Simulation summary

Compound & Space group & System & Method & Remark & Result & lab value \\
\hline
rhombohedral MgGeN2 & R-3m & - & PBE+D3(BJ) & - & theoretical maximum gap around the Fermi energy 2.453 eV; theoretical energy of the lowest unoccupied state relative to the highest occupied state 2.453 eV & MgGeN2 (Pna21): band gap 4.28 eV (film, optical transmittance) \\
tetragonal AlRu2Ta & P4/mmm & Mo incorporated on the Ta sublattice, 1 of 8 replaced & GGA-PBE & - & energy of substitution 1.49 eV & - \\
TiTaGe2Si2 & C2 & - & PET-MAD-S 1.6 (machine-learned potential) & - & formation energy per atom -0.40 eV atom⁻¹ & - \\
wolframite-type TaScO4 & - & neutral Ta-on-Sc antisite defect, supercell of 24 atoms & HSE & - & theoretical maximum gap around the Fermi energy 4.521 eV; theoretical energy of the lowest unoccupied state relative to the highest occupied state 0.561 eV; net magnetic moment of the simulation cell (spin only) 2 μB; highest spin moment of any atom 0.613 μB & - \\
monoclinic AgLiCO3 & P21 & - & GGA-PBE & doubtful & directional harmonic mean hole mass ⟨1/mh*⟩⁻¹ 2.050 mₑ & - \\
monoclinic GaAlAs2 & Cm & (010)-oriented surface, film thickness 9.9 Å & HSE06@PBE & - & theoretical band-gap energy 2.01 eV & - \\
cubic Li2O & Fm-3m & neutral vacant O site, supercell of 48 atoms & GGA-PBE & - & mean outward displacement of first-shell atoms from the defect site 0.076 Å; maximum atomic displacement in the host lattice 0.076 Å & - \\
Li3Ag2F5 & Immm & - & GGA-PBEsol & - & unit-cell parameter a 2.873 Å; b lattice parameter 4.398 Å; cell parameter along the c axis 16.56 Å; density ρ 5.263 g/cm3; avg. NN distance rNN 2.042 Å; average nearest-neighbor distance around Ag (CN = 6) 2.469 Å & - \\
monoclinic GeSiP2 & Cm & sheet, 1 ML & PBE0@PBE & - & electron affinity (EA) 3.27 eV & - \\
trigonal ZnCdO2 & P3m1 & - & SevenNet-0 (machine-learned potential) & - & G_Hill 25.31 GPa; Young's modulus (Voigt–Reuss–Hill average) 70.36 GPa; second-order elastic constant C11 136.5 GPa; second-order elastic constant C12 85.45 GPa; second-order elastic constant C13 85.87 GPa; second-order elastic constant C33 180.0 GPa & - \\
hexagonal CuSrP & P63/mmc & (11-20)-oriented surface, film thickness 4.1 Å & GGA-PBE & - & theoretical direct band gap 0.917 eV & - \\
hexagonal Sn2W & P6222 & (0001)-oriented surface, film thickness 7.5 Å & GGA-PBE & - & E_surf 0.94 J m-2 & - \\
trigonal PtK2F6 & P-3m1 & (10-10)-oriented surface, film thickness 20.4 Å & GGA-PBE & - & avg. NN distance rNN 2.163 Å; distance between the top and bottom atomic planes of the slab 18.65 Å; minimum interatomic distance 1.953 Å & - \\
monoclinic In2Ge2O7 & - & N incorporated on the O sublattice (site 2 of 3), doped with 14.3% nitrogen & PBEsol+D3 & - & net magnetic moment of the simulation cell (spin only) 1 μB; highest spin moment of any atom 0.740 μB & - \\
rhombohedral AlGaPSb & R3m & - & GGA-PBE & - & lowest ω_opt(Γ) (< 0 if imaginary) 70.33 1/cm & - \\
OsO2 & P42/mnm & neutral Os vacancy, 24-atom cell, O-rich & r²SCAN & - & formation enthalpy -1.07 eV & - \\